DFT results

orthorhombic MoS3 (molybdenum trisulfide) [No. 60]
functional: PET-MAD-S 1.6 (machine-learned potential)
remark: doubtful: it relaxed to a cell whose proportions differ from the given one's by over 8%
volume: 22 Å³/atom

orthorhombic WCrB8 [No. 31], at a pressure of 8 GPa
functional: r2SCAN meta-GGA
density of states within about 0.4 eV of the Fermi level: 0.102 states/eV per atom

Ta3MoC4 [I4/mmm]
functional: HSE06 hybrid DFT
calculated band gap: 0.0 eV

rhombohedral VHfTi2N4 [No. 160], (0001) biaxial strain, ε = +3%
functional: DFT (PBEsol)
density of states within about 0.2 eV of the Fermi level: 0.506 states/eV per atom
energy relative to the unstrained cell: 26.84 meV/atom
mean in-plane stress, positive in tension: 14.70 GPa

trigonal PbBPO5 (lead borophosphate) [No. 154]
functional: r2SCAN meta-GGA
hole mass (harmonic mean over directions): 1.940 m_e
median energy of the optical transitions: 10.35 eV

1T-Nb2CS2, at a pressure of 1.5 GPa
functional: DFT-LDA
density of states within about 0.2 eV of the Fermi level: 0.288 states/eV per atom

orthorhombic AuCs2Sb [No. 63]
functional: DFT (PBEsol)
remark: without LO-TO splitting
top optical phonon: 176 cm-1

GaS [Fm-3m]
functional: DFT-LDA
density of states within about 0.2 eV of the Fermi level: 0.403 states/eV per atom
mean Fermi velocity: 9.082 10⁵ m/s

monoclinic PdGeTe3 [No. 12]
functional: HSE06 hybrid DFT
calculated smallest direct gap: 0.682 eV
median energy of the optical transitions: 2.893 eV

monoclinic Mn3AsCl2Br [No. 6], (010) biaxial strain, ε = -1%
functional: DFT (PBEsol)
volume: 27 Å³/atom

trigonal Pt3Ta2S6Se4 [No. 156]
functional: r2SCAN+D3(BJ)
density: 7.929 g/cm³
mean distance to the nearest neighbour: 2.469 Å
lattice constant a: 3.533 Å
lattice constant c: 28.19 Å
mean distance from the Ta site to its 6 nearest neighbours: 2.550 Å

SrYMg4Pt2 [Amm2]
functional: HSE06 hybrid DFT
density of states within about 0.2 eV of the Fermi level: 0.454 states/eV per atom

HgTl2PbBr4 [C2/m], -1.5% biaxial strain in the (100) plane
functional: HSE06 hybrid DFT
calculated smallest direct gap: 2.901 eV

tetragonal Cu5Ni4 [No. 139]
functional: MACE-MPA-0 (machine-learned potential)
lowest optical phonon at the zone centre (negative if imaginary): 147.9 cm⁻¹

tetragonal CoMnSi [No. 107]
functional: DFT (PBEsol)
remark: without LO-TO splitting
top optical phonon: 398 cm-1

silicon-II
functional: DFT-LDA
volume: 15 Å³/atom
measured: Si (Fd-3m): volume 20.02 Å³/atom (diffraction)